Volume: calculated and measured

### NaBaBi (P-62m)
| source | value | notes |
|---|---|---|
| PBEsol | 35.97 Å³/atom | calculated |
| HSE06 | 37.1 Å³/atom | calculated |
| SevenNet-l3i5 (machine-learned potential) | 37.81 Å³/atom | calculated |
| HSEsol | 35.87 Å³/atom | calculated |
| PET-OMat-S+D3(BJ) (machine-learned potential) | 36.12 Å³/atom | calculated |
| r²SCAN | 37.2 Å³/atom | calculated |
| PBE | 37.66 Å³/atom | calculated |
| SevenNet-0 (machine-learned potential) | 38.33 Å³/atom | calculated |
| expt. | 36.16 Å³/atom | diffraction |

### TmAg2In (Fm-3m)
| source | value | notes |
|---|---|---|
| MACE-MPA-0 (machine-learned potential) | 20.97 Å³/atom | calculated |
| PBEsol | 20.47 Å³/atom | calculated |
| PBE+U | 21.91 Å³/atom | calculated |
| r²SCAN | 20.37 Å³/atom | calculated |
| PET-OMat-S (machine-learned potential) | 20.85 Å³/atom | calculated |
| PBE | 20.96 Å³/atom | calculated |
| r2SCAN+rVV10 | 20.56 Å³/atom | calculated |
| expt. | 20.24 Å³/atom | diffraction |

### YbBi2O4I (P4/mmm)
| source | value | notes |
|---|---|---|
| optPBE-vdW | 19.29 Å³/atom | calculated |
| PBEsol | 17.78 Å³/atom | calculated |
| MACE-MPA-0 (machine-learned potential) | 19.56 Å³/atom | calculated |
| r²SCAN | 18.24 Å³/atom | calculated |
| expt. | 17.92 Å³/atom | diffraction |

### La10OSe14 (I41/acd)
| source | value | notes |
|---|---|---|
| vdW-DF-cx | 26.06 Å³/atom | calculated |
| HSE06 | 26.8 Å³/atom | calculated |
| LAK | 28.33 Å³/atom | calculated |
| PBE0 | 26.82 Å³/atom | calculated |
| r²SCAN | 27.1 Å³/atom | calculated |
| PBEsol | 25.86 Å³/atom | calculated |
| AM05 | 26 Å³/atom | calculated |
| PBE | 27.13 Å³/atom | calculated |
| expt. | 26.52 Å³/atom | 153 K, diffraction |
| expt. | 26.70 Å³/atom | 293 K, diffraction |

### Th3P4-type Nd3Te4
| source | value | notes |
|---|---|---|
| r²SCAN | 31.25 Å³/atom | calculated |
| LDA | 28.74 Å³/atom | calculated |
| BLYP | 33.49 Å³/atom | calculated |
| PBE0 | 30.82 Å³/atom | calculated |
| r2SCAN+rVV10 | 30.63 Å³/atom | calculated |
| PBE | 31.04 Å³/atom | calculated |
| optB88-vdW | 31.09 Å³/atom | calculated |
| LAK | 32.91 Å³/atom | calculated |
| expt. | 29.95 Å³/atom | diffraction |

### Cs3Ho2Br9 (R-3c)
| source | value | notes |
|---|---|---|
| r2SCAN+rVV10 | 35.73 Å³/atom | calculated |
| expt. | 35.69 Å³/atom | diffraction |

### C7H6BFO2 (P-1)
| source | value | notes |
|---|---|---|
| r2SCAN+rVV10 | 9.33 Å³/atom | calculated |
| expt. | 9.85 Å³/atom | 100 K, diffraction |
| expt. | 10.27 Å³/atom | 298 K, diffraction |

### LiFeW2O8 (C2/c)
| source | value | notes |
|---|---|---|
| r2SCAN+U | 10.87 Å³/atom | calculated |
| expt. | 10.83 Å³/atom | 293 K, diffraction |
| expt. | 10.78 Å³/atom | diffraction |

### VP2O7 (P-1)
| source | value | notes |
|---|---|---|
| r2SCAN+U | 12.56 Å³/atom | calculated |
| PBE | 13.24 Å³/atom | calculated |
| r²SCAN | 12.52 Å³/atom | calculated |
| expt. | 13.61 Å³/atom | 293 K, diffraction |

### Na2Cu7O2(SeO3)4Cl4 (P-1)
| source | value | notes |
|---|---|---|
| r²SCAN | 15.26 Å³/atom | calculated |
| r2SCAN+U | 15.28 Å³/atom | calculated |
| expt. | 15.14 Å³/atom | 293 K, diffraction |

### Pr2Ga (Pnma)
| source | value | notes |
|---|---|---|
| rev-vdW-DF2 | 28.24 Å³/atom | calculated |
| r2SCAN+rVV10 | 28.4 Å³/atom | calculated |
| r²SCAN | 28.95 Å³/atom | calculated |
| expt. | 28.10 Å³/atom | diffraction |

### K2GeF6 (P-3m1)
| source | value | notes |
|---|---|---|
| vdW-DF-cx | 14.64 Å³/atom | calculated |
| r2SCAN+rVV10 | 13.54 Å³/atom | calculated |
| HSE06 | 14.71 Å³/atom | calculated |
| LDA | 12.78 Å³/atom | calculated |
| PBE | 15.35 Å³/atom | calculated |
| r²SCAN | 13.97 Å³/atom | calculated |
| PBEsol | 14.16 Å³/atom | calculated |
| PET-MAD-S 1.6 (machine-learned potential) | 13.92 Å³/atom | calculated |
| expt. | 14.13 Å³/atom | diffraction |